Calculated properties

Within vdW-DF-cx, Ti3TaO (Pm-3m) is found to have a lowest zone-centre optic mode frequency (negative when imaginary) of 181.3 cm⁻¹. TeO₂ (C2) ((100) biaxial strain, ε = +3%) was studied in r²SCAN, where its lowest zone-centre optic mode frequency (negative when imaginary) equals 93.86 cm⁻¹, its relative permittivity εr (electronic contribution, averaged over directions) equals 4.439 and its mean long-wavelength refractive index equals 2.107. In the lab, unstrained TeO2 (alpha, tetragonal paratellurite, P41212) shows an electronic permittivity of 5.38 (single crystal, along c, 300 K, FT-IR reflectance). In the lab, unstrained TeO2 (phase not stated) shows a refractive index of 2.35 (visible). Within PET-OMAD-S (machine-learned potential), pyrite-type SiO2 (Pa-3) (at 6 GPa) is found to have a lowest zone-centre optic mode frequency (negative when imaginary) of 327.7 cm⁻¹. Within PBEsol, AgAuCu2Sn8 (I4/mmm) is found to have a lowest zone-centre optic mode frequency (negative when imaginary) of 47.22 cm⁻¹.